formula; symmetry; theory; result; measured
Tl; P6_3/mmc; DFT-r2SCAN; "transverse acoustic velocity 0.713 km s⁻¹; Debye temperature θ_D 75.4 K"; transverse speed of sound = 480 m/s, Debye temperature = 78.5 K (compiled low-temperature limit)
zinc-blende InAs; F-43m; DFT-r2SCAN; "transverse acoustic velocity 2.27 km s⁻¹; Debye temperature θ_D 245 K"; transverse speed of sound = 2.35 km/s, Debye temperature = 249 K (sphalerite, 0 K)
Ni2NbSn; Fm-3m; DFT-r2SCAN; transverse acoustic velocity 2.22 km s⁻¹; -